DFT results

hexagonal sodium antimonide, +0.75% biaxial strain in the (0001) plane
functional: r2SCAN
volume: 29.5 Å³/atom
measured: unstrained Na3Sb (P63/mmc): volume 29.48 Å³/atom (diffraction)

IrCu3 (Cmmm, no. 65), at 4 GPa
functional: LDA
volume: 11.9 Å³/atom

Al3Fe (Pm-3m, no. 221)
functional: PBE+SOC
remark: doubtful
volume: 13.7 Å³/atom

MgAu4Sn (F-43m, no. 216)
functional: PBE
volume: 20.4 Å³/atom